DFT results

MgO, sheet
functional: PBE
calculated band gap: 3.81 eV

rock-salt YN [Fm-3m]
functional: PBEsol
density: 5.973 g/cm³
mean distance to the nearest neighbour: 2.428 Å
lattice constant a: 4.855 Å
mean distance from the Y site to its 6 nearest neighbours: 2.428 Å
measured: density 5.89 g/cm³ (X-ray density), a = 4.877 Å (NaCl type, 296 K)

bayerite (H3AlO3), (100) plane strained biaxially by -1%
functional: MACE-MPA-0+D3(BJ) (machine-learned potential)
volume: 7.2 Å³/atom

Fe2Ru2Ni [I4mm]
functional: PBEsol
volume: 11.9 Å³/atom

TiNbN2 [P4/mmm]
functional: PBEsol
density: 7.042 g/cm³
mean distance to the nearest neighbour: 2.146 Å
lattice constant a: 3.046 Å
lattice constant c: 4.291 Å
mean distance from the Ti site to its 6 nearest neighbours: 2.151 Å

ordered Na0.5Li0.5SbSe2 [Cm]
functional: PBEsol
density: 5.035 g/cm³
mean distance to the nearest neighbour: 2.646 Å
lattice constant a: 5.770 Å
lattice constant b: 5.735 Å
lattice constant c: 11.75 Å
β of the conventional cell: 91.79 °

ordered Cd0.5Hg0.5Te [P-4m2]
functional: PET-OMat-S (machine-learned potential)
lowest optical phonon at the zone centre (negative if imaginary): 26.49 cm⁻¹

ordered AlP0.25As0.75 [Pmm2]
functional: HSE06@PBE
calculated smallest direct gap: 2.083 eV

YAu2P2 [I4/mmm]
functional: SevenNet-l3i5 (machine-learned potential)
remark: without LO-TO splitting
highest zone-center phonon: 341 cm-1

NiAgCu4 [Pm]
functional: SevenNet-l3i5 (machine-learned potential)
shear modulus (Hill average): 35.74 GPa
Young's modulus (Hill average): 98.47 GPa

GaS, sheet, +2.4% biaxial strain in its plane
functional: HSEsol
electron affinity: 4.04 eV

HfSSe [P21/m], +0.8% uniaxial strain along [001]
functional: HSE06
calculated band gap: 1.27 eV

Al2AsP [P-4m2], +1.5% uniaxial strain along [001]
functional: PBE+D3(BJ)
static dielectric constant: 10.8

tetragonal BiOBr [P4/nmm]
functional: PBE+D3(BJ)
remark: without LO-TO splitting
highest zone-center phonon: 452 cm-1

ordered BiIn0.5Ga0.5O3 [P-6m2]
functional: r²SCAN
calculated band gap: 1.65 eV

Zn2SiO4 [I-42d], (001) plane strained biaxially by -3%
functional: PBE
volume: 11.6 Å³/atom
measured: unstrained Zn2SiO4 (R-3): volume 12.52 Å³/atom (diffraction)